Compound	Symmetry	Case	Functional	Remark	Ionization potential (IP) [eV]	experiment
CoTeO₃(001) slab	Pnma, orthorhombic	10.5 Å thick layer	r²SCAN	not the ground state	5.05	-
SrSn₂Se₃(101̄0) slab	P3̄m1, trigonal	11.1 Å thick layer	r²SCAN	-	4.92	-
MgY₂Te₄(010) slab	C2/m, monoclinic	4.3 Å thick layer	DFT-LDA	-	6.00	-
ZrTeSe₄	P2/m, monoclinic	two-dimensional (2D) nanosheet, number of layers: 2	r²SCAN+D3(BJ)	-	5.83	-
InGaP₂(010) slab	Cm, monoclinic	4.0 Å thick layer	HISS	-	6.19	-
InAlAsSb(112̄0) slab	R3m, rhombohedral	10.8 Å thick layer	MVS	-	5.36	-
Rb₂TeO₂F₄(101) slab	I4/m, tetragonal	5.1 Å thick layer	HISS+SOC	-	8.20	-
RbKCd2As2	P-3m1	(11-20) surface, 6.8 Å film	HISS	-	4.35	-
Rh2O3(II)-type Ga₂O₃(010) slab	-	7.5 Å thick layer	HSE	-	7.61	-
SrSnO₃(110) slab	Cmcm, orthorhombic	6.1 Å thick layer	HISS	-	7.03	SrSnO3 (Pnma): ionisation energy 8.024 eV (film, 11 nm, in situ UPS)
YAlCO(112̄0) slab	P6₃mc, hexagonal	8.6 Å thick layer	GGA-PBEsol	-	3.51	-
InSbTe3	Pnma	sheet, 4 layers	r²SCAN+D3(BJ)	-	5.06	-
Cs₂CeI₆(111) slab	Fm3̄m, cubic	6.8 Å thick layer	HSEsol	-	6.53	-
CsAuTe	-	(001) slab, around 14 angstroms thick, outermost cesium swapped out for rubidium	GGA-PBEsol	-	3.76	-
CaCu₂GeSe₄(100) slab	I4̄2m, tetragonal	12.2 Å thick layer	GGA-PBEsol	-	4.79	-
Hf₂TiSiC₄(112̄0) slab	P3m1, trigonal	6.8 Å thick layer	HISS	-	4.02	-
BeTlCl3	C2/m	(110) surface, 13.5 Å film	GGA-PBEsol	-	6.83	-
orthorhombic SiAs₂	-	two-dimensional (2D) nanosheet, number of layers: 2	r²SCAN+D3(BJ)	-	5.30	-
Rb₂AgAuH₆(100) slab	I4/mmm, tetragonal	11.7 Å thick layer	LAK	-	4.83	-
InGa₃P₂As₂(010) slab	Cm, monoclinic	6.0 Å thick layer	HSE06@PBE	-	5.57	-
Cd₃Zn₂Se₂Te₃(112̄0) slab	R3m, rhombohedral	6.5 Å thick layer	r²SCAN	-	5.63	-
CoAsS(010) slab	Pca2₁, orthorhombic	16.5 Å thick layer	HSEsol	-	5.59	-
MgYAlGe₂(112̄0) slab	P3m1, trigonal	4.2 Å thick layer	GGA-PBEsol	-	4.18	-
hexagonal LaH3O3	P63/m	(0001) surface, 5.7 Å film	HISS	-	7.10	-
Sn₄PtS₉Se	Cm, monoclinic	two-dimensional (2D) nanosheet, 1 monolayer	optB86b-vdW	doubtful	6.59	-
Mn₂TiSe₄(010) slab	Cm, monoclinic	7.0 Å thick layer	r²SCAN	-	5.31	-
AgAlS₂(010) slab	Pna2₁, orthorhombic	3.9 Å thick layer	HSE	-	6.99	-
theta-Al₂O₃(100) slab	C2/m, monoclinic	17.2 Å thick layer	HSE06@PBE	-	8.15	-
CdHgTe₂(001) slab	Pnma, orthorhombic	12.0 Å thick layer	r²SCAN	-	4.92	-
NaSmTe2	R-3m	(11-20) surface, 4.5 Å film	r²SCAN	-	5.39	-
Na4OI2	I4/mmm	(100) surface, 9.3 Å film	HSE	-	5.28	-
ScAlO₃(010) slab	P2₁/m, monoclinic	11.3 Å thick layer	HSE12s	-	6.55	-